Computed values

We ran r2SCAN meta-GGA on Hf2Ni2SiGe3 (Amm2) and found that its density of states within about 0.2 eV of the Fermi level is 0.270 states/eV per atom.
When K2CaMnV2O8 (P-3m1) is calculated with N12 (remark: doubtful), the hole mass (harmonic mean over directions) is 8.480 m_e.
We ran SevenNet-0 (machine-learned potential) on CoCuSn6 (R-3) and found that its elastic constant C11 is 73.08 GPa, its elastic constant C12 is 57.66 GPa, its elastic constant C13 is 51.32 GPa, its elastic constant C33 is 73.99 GPa and its elastic constant C44 is 1.33 GPa.
When cubic perovskite KTaO3 (+2% biaxial strain in the (110) plane) is calculated with r2SCAN meta-GGA (remark: doubtful), the hole mass (harmonic mean over directions) is 1.505 m_e.
When Ni2SSe2 (R-3m) (at 1.5 GPa) is calculated with r²SCAN+rVV10, the volume is 15.7 Å³/atom.
When Ru8Si (I4/mmm) (+1.2% uniaxial strain along [110]) is calculated with r2SCAN meta-GGA, the density of states within about 0.2 eV of the Fermi level is 0.894 states/eV per atom, the energy relative to the unstrained cell is 1.921 meV/atom and the uniaxial stress, positive in tension is 3.731 GPa.
When hexagonal CsVCl3 is calculated with DFT-LDA, the largest spin moment on one atom is 2.175 μB. Experimentally, it has an ordered moment of 1.97 μB (for V, neutron diffraction).
We ran r2SCAN meta-GGA on ZrNb2Ti3Ge2Si (Amm2) and found that its lattice constant a is 3.659 Å, its lattice constant b is 11.98 Å, its lattice constant c is 6.878 Å, its density is 6.542 g/cm³ and its mean distance to the nearest neighbour is 2.616 Å.
When orthorhombic Ba2In2O5 (-1% uniaxial strain along [010]) is calculated with DSH, the calculated band gap is 3.10 eV. Measurements on Ba2In2O5 (Ima2) find an optical gap of 2.94 eV (at an unstated temperature, by diffuse reflectance spectroscopy, on a polycrystal).
We ran rVV10 on C6H10S2 (P21/c) (+0.75% biaxial strain in the (001) plane) and found that its hole mass (harmonic mean over directions) is 1.411 m_e, its energy relative to the unstrained cell is 0.055 meV/atom and its mean in-plane stress, positive in tension is 0.118 GPa.
When BaZnS2O8 (P-3) is calculated with MACE-MPA-0 (machine-learned potential), the bulk modulus is 39 GPa.
When TaCuGa2 (P4/mmm) is calculated with HSE06 hybrid DFT, the formation energy is -0.24 eV/atom.
We ran DFT (PBEsol) on Pt7Al (Fm-3m) (at 4 GPa) and found that its volume is 14.6 Å³/atom.
When ScRuZn5 (P4/mmm) (-1.2% biaxial strain in the (001) plane) is calculated with DFT-LDA, the density of states within about 0.2 eV of the Fermi level is 0.611 states/eV per atom.
We ran MACE-MPA-0+D3(BJ) (machine-learned potential) on In2Se5 (Cc) and found that its formation energy is -0.37 eV/atom.
When Al4AsSb3 (Amm2) is calculated with PET-OMat-S+D3(BJ) (machine-learned potential), the volume is 27.5 Å³/atom.